Computed values

Ti3P2S3 in P-62m, -1.5% biaxial strain in the (0001) plane
functional: DFT (PBEsol)
electronic density of states near the Fermi level (within about 0.2 eV): 0.326 states/eV per atom
strain energy: 8.469 meV per atom
mean in-plane normal stress in the tension-positive convention: -5.062 GPa

hexagonal Ni2In in P6_3/mmc, at 3 GPa
functional: vdW-DF-cx
remark: doubtful: the average over energy may be far from the value at the Fermi level itself, and can even change the other way
electronic density of states near the Fermi level (within about 0.2 eV): 0.679 states/eV per atom

Ni3Cu3Sn2 in Pm, at 10 GPa
functional: DFT (PBE)
electronic density of states near the Fermi level (within about 0.2 eV): 0.452 states/eV per atom

HfSnS3Se in Cm, -1% biaxial strain in the (001) plane
functional: rev-vdW-DF2
remark: doubtful
electronic density of states near the Fermi level (within about 0.2 eV): 0.159 states/eV per atom

HfVMn in Imma, +2% uniaxial strain along [001]
functional: PBE+SOC
electronic density of states near the Fermi level (within about 0.2 eV): 0.711 states/eV per atom

C54 titanium disilicide in Fddd, -1.2% biaxial strain in the (001) plane
functional: DFT (PBE)
electronic density of states near the Fermi level (within about 0.2 eV): 0.371 states/eV per atom
strain energy: 4.133 meV per atom
mean in-plane normal stress in the tension-positive convention: -4.155 GPa

SiC in Pmma
functional: GFN1-xTB (tight binding)
remark: doubtful: it relaxed to a cell whose proportions differ from the given one's by over 8%
electronic density of states near the Fermi level (within about 0.2 eV): 0.169 states/eV per atom
avg. Fermi velocity vF: 7.061 10⁵ m/s

WVS4 (tungsten vanadium sulfide) in R3m
functional: DFT (PBE)
electronic density of states near the Fermi level (within about 0.2 eV): 0.292 states/eV per atom
spin polarisation in the vicinity of the Fermi level: -44.65 %
maximum atom-resolved spin moment: 0.898 Bohr magnetons

intermetallic ScPd3 in Pm-3m, on the lattice of LaPd3
functional: r2SCAN+rVV10
remark: doubtful
electronic density of states near the Fermi level (within about 0.2 eV): 0.565 states/eV per atom

IrPtGe2 (iridium platinum germanide) in Pmc2_1, -3.6% biaxial strain in the (010) plane, other dimensions held
functional: DFT (PBE)
electronic density of states near the Fermi level (within about 0.2 eV): 0.150 states/eV per atom
strain energy: 59.59 meV per atom
mean in-plane normal stress in the tension-positive convention: -17.55 GPa

intermetallic AgCu5Sn2 in Amm2
functional: LAK
electronic density of states near the Fermi level (within about 0.2 eV): 0.251 states/eV per atom

Hf3ZrCN3 in Pmm2, -3% biaxial strain in the (001) plane, other dimensions held
functional: LAK
electronic density of states near the Fermi level (within about 0.2 eV): 0.248 states/eV per atom

SrZn2Sb2 (strontium zinc antimonide) in P-3m1
functional: AM05
electronic density of states near the Fermi level (within about 0.2 eV): 0.033 states/eV per atom

D022 NbPd3 in I4/mmm, +1.6% biaxial strain in the (100) plane, other dimensions held
functional: vdW-DF-C09
electronic density of states near the Fermi level (within about 0.2 eV): 0.507 states/eV per atom
avg. Fermi velocity vF: 4.416 10⁵ m/s

ordered Sn0.125Ge0.875 in P-43m
functional: DFT (PBE)
remark: doubtful
electronic density of states near the Fermi level (within about 0.2 eV): 0.048 states/eV per atom

antiperovskite MgCNi3
functional: DFT (PBEsol)
electronic density of states near the Fermi level (within about 0.2 eV): 0.865 states/eV per atom
Drude ħω_p (rms average over x, y and z): 3.373 eV
product of resistivity and electron mean free path, averaged over directions: 11.17 10⁻¹⁶ Ω m²
measured: plasma energy = 2.11 eV (polycrystal, 300 K, Drude-Lorentz fit to infrared conductivity)

AuBiSe4 (gold bismuth selenide) in P2/m
functional: r2SCAN+rVV10
electronic density of states near the Fermi level (within about 0.2 eV): 0.132 states/eV per atom

CoRu3Si4 (cobalt ruthenium silicide) in Pm, at 4 GPa
functional: DFT (PBE)
electronic density of states near the Fermi level (within about 0.2 eV): 0.605 states/eV per atom
spin polarisation in the vicinity of the Fermi level: -1.19 %
maximum atom-resolved spin moment: 0.460 Bohr magnetons

intermetallic CaBi2 in Cmcm
functional: DFT-LDA
remark: doubtful
electronic density of states near the Fermi level (within about 0.2 eV): 0.402 states/eV per atom

intermetallic PbSn in Pm-3m
functional: r2SCAN meta-GGA
electronic density of states near the Fermi level (within about 0.2 eV): 0.587 states/eV per atom

HfZrSe2Te2, sheet
functional: AM05
remark: doubtful
electronic density of states near the Fermi level (within about 0.2 eV): 0.194 states/eV per atom

intermetallic Au2Cu2In3Sn in Pmm2, +2% biaxial strain in the (010) plane, other dimensions held
functional: DFT (PBE)
remark: doubtful
electronic density of states near the Fermi level (within about 0.2 eV): 0.326 states/eV per atom
strain energy: 6.298 meV per atom

intermetallic MgLi2 in Fd-3m
functional: r2SCAN meta-GGA
electronic density of states near the Fermi level (within about 0.2 eV): 0.466 states/eV per atom

hcp yttrium in P6_3/mmc
functional: DFT (PBE)
electronic density of states near the Fermi level (within about 0.2 eV): 1.987 states/eV per atom
avg. Fermi velocity vF: 2.692 10⁵ m/s